Computed values

Ti6TaVC4 (space group Cm), at 6 GPa; DFT (PBEsol); density of states within about 0.4 eV of the Fermi level: 0.624 states/eV per atom
Ba2ZrSnO6 (space group Fm-3m); DFT (PBE); calculated band gap: 4.2 eV [measured: BaZr0.5Sn0.5O3 (alloy, Pm-3m): band gap = 4.2 eV (UV-vis diffuse reflectance at room temperature)]
NaTl-type LiCd (space group Fd-3m); r2SCAN meta-GGA (remark: without LO-TO splitting); top optical phonon: 330 cm⁻¹
B1 PbS, at 1.5 GPa; r2SCAN meta-GGA; calculated smallest direct gap: 0.610 eV [measured: PbS (rocksalt, Fm-3m) at ambient pressure: smallest direct gap = 0.41 eV (300 K)]
Au$_2$CaSi$_2$ (space group I4/mmm), on the lattice of LaAu2Si2; BLYP; density of states within about 0.2 eV of the Fermi level: 0.279 states/eV per atom
GaIn$_3$P$_4$ (space group Cmmm); DFT (PBEsol); density of states within about 0.2 eV of the Fermi level: 0.535 states/eV per atom
M'-TaLuO$_4$ (space group P2/c); r2SCAN meta-GGA; density: 9.714 g/cm³; mean distance to the nearest neighbour: 1.972 Å; lattice constant a: 5.067 Å; lattice constant b: 5.427 Å; lattice constant c: 5.250 Å; β of the conventional cell: 96.10 ° [measured: a = 5.237, b = 5.424, c = 5.058 Å (M'-type fergusonite, P2/a, ceramic, P2/a setting, powder XRD, on the paper's own axes); TaLuO4 (phase not stated): density = 9.75 g/cm³]
WCu$_2$S$_4$, freestanding sheet; DFT (PBEsol); lowest optical phonon at the zone centre (negative if imaginary): 93.09 cm⁻¹
SnIn$_2$CuO$_6$ (space group P$\bar{6}$m2), at 20 GPa; AM05; net moment: 0.1 μB per atom
Pb$_2$RbCsCl$_6$ (space group P4/mmm); PET-OMat-S+D3(BJ) (machine-learned potential); volume: 36 Å³ per atom
MoO$_2$Br$_2$ (space group Cc), +1.5% shear strain between [001] and [010]; HSE06@PBE; calculated band gap: 2.3 eV
MnP-type NiSi (space group Pnma); DFT (PBEsol); energy of formation: -0.6 eV per atom [measured: formation enthalpy = -20.5 kcal/mol (298 K)]
AlInZn$_3$O$_6$ (space group R3m); DFT (PBEsol); volume: 11 Å³ per atom
Ni$_3$Mn$_3$AsP$_2$ (space group P$\bar{6}$); rev-vdW-DF2; net moment: 0.7 μB per atom
Sc2GeSb2Se7 (space group P-3m1); DFT-LDA; volume: 24 Å³ per atom
alpha-GaN, -2% uniaxial strain along [0001]; DFT (PBE); volume: 12 Å³ per atom [measured: unstrained GaN (P63mc): volume = 11.52 Å³/atom (diffraction)]
TiZrHf$_2$O$_8$ (space group I$\bar{4}$), +2.4% biaxial strain in the (100) plane; CHGNet 0.3.0+D3(BJ) (machine-learned potential); volume: 11 Å³ per atom
TiSiC$_2$ (space group P6$_3$mc), -3% uniaxial strain along [0001]; LAK; energy relative to the unstrained cell: 11.87 meV/atom; uniaxial stress, positive in tension: -10.68 GPa
TiMoAl4 (space group Amm2), +2% biaxial strain in the (010) plane; PET-OMat-S (machine-learned potential); volume: 16 Å³ per atom
W$_3$Ge$_2$Si$_4$ (space group Fmm2); r2SCAN meta-GGA; lattice constant a: 4.600 Å; lattice constant b: 13.79 Å; lattice constant c: 7.925 Å; density: 10.69 g/cm³; mean distance to the nearest neighbour: 2.600 Å
Al$_2$In$_4$B$_2$Sb$_3$As$_5$ (space group P1); DFT-LDA; volume: 24 Å³ per atom
Pb2SiC (space group Pmm2), -3.6% uniaxial strain along [001]; DFT-LDA; density of states within about 0.2 eV of the Fermi level: 0.348 states/eV per atom; mean Fermi velocity: 8.983 10⁵ m/s
PdNi$_3$GeSi$_3$ (space group Pm); DFT (PBE) (remark: doubtful: the k-mesh, or the interpolation on it, may be too coarse); density of states within about 0.2 eV of the Fermi level: 0.258 states/eV per atom
SnGaHf$_6$ (space group P$\bar{6}$m2); DFT (PBE); energy of formation: -0.2 eV per atom
B2 GdAg (space group Pm$\bar{3}$m); MACE-MPA-0 (machine-learned potential) (remark: without LO-TO splitting); top optical phonon: 95 cm⁻¹
Li$_2$Mg (space group Fd$\bar{3}$m); rVV10; density of states within about 0.2 eV of the Fermi level: 0.521 states/eV per atom
Hf$_2$CS MAX phase; DFT (PBE); density of states within about 0.2 eV of the Fermi level: 0.156 states/eV per atom
Ga$_3$AlCdMgS$_8$ (space group R3m); DFT-LDA; mean electron mass: 0.51 electron masses
Zn$_2$Mg$_6$CN (space group P4/mmm), +1.6% biaxial strain in the (100) plane, other dimensions held; r2SCAN meta-GGA; density of states within about 0.2 eV of the Fermi level: 0.321 states/eV per atom
NbTiGe$_2$ (space group Pmm2), on the lattice of TiVGe2; DFT (PBE); density of states within about 0.2 eV of the Fermi level: 0.493 states/eV per atom; mean Fermi velocity: 5.328 10⁵ m/s
AuPd$_6$Mg (space group P4/mmm); DFT (PBEsol); volume: 15 Å³ per atom
MgGeZn$_2$O$_4$ (space group Cm); DFT (PBEsol); hole mass (harmonic mean over directions): 1.013 m_e